AM05 gives magnesium lanthanum gallium nitride (MgLa<sub>2</sub>GaN) (P4/mmm, tetragonal) a volume per atom of 22.4 Å^3/atom.
PET-OMat-S (machine-learned potential) gives SnPtS<sub>2</sub>Se<sub>2</sub> (Imm2, orthorhombic) a volume per atom of 24.7 Å^3/atom.
DFT-PBEsol predicts that hafnium lead oxide (HfPbO<sub>4</sub>) (Pmmm, orthorhombic) has a volume per atom of 13.2 Å^3/atom.
DFT (LDA) gives hafnium zirconium carbide (HfZr<sub>3</sub>C) (Pm-3m, cubic) a volume per atom of 18.5 Å^3/atom.
DFT (LDA) predicts that Ir<sub>3</sub>Cu intermetallic (R-3m, rhombohedral) has a volume per atom of 13.3 Å^3/atom.
DFT-r2SCAN gives W<sub>3</sub>P<sub>2</sub>N (R32, rhombohedral) a volume per atom of 13.1 Å^3/atom.
BEEF-vdW gives Hg4SeS2Te (Pm) a volume per atom of 31.4 Å^3/atom.
MACE-MPA-0 (machine-learned potential) predicts that cadmium mercury selenide (Cd<sub>2</sub>HgSe<sub>3</sub>) (Cc, monoclinic) (-0.75% equibiaxial strain in (001)) has a volume per atom of 30.3 Å^3/atom.
r2SCAN+D3(BJ)-ATM gives strontium tantalum fluoride (SrTaF<sub>7</sub>) (P2<sub>1</sub>/m, monoclinic) a volume per atom of 13.0 Å^3/atom.
B1WC gives GaPO<sub>4</sub> (I-4, tetragonal) a volume per atom of 15.2 Å^3/atom. When GaPO4 (P3121) is measured, the volume is 12.60 Å³/atom (173 K, diffraction).
r2SCAN+D4 predicts that rock-salt CaO (Fm-3m) has a volume per atom of 13.7 Å^3/atom. In the lab, CaO (Fm-3m) shows a volume of 13.94 Å³/atom (298 K, diffraction).
DFT-HSE06 gives SrPtAl (P-62m) a volume per atom of 21.9 Å^3/atom.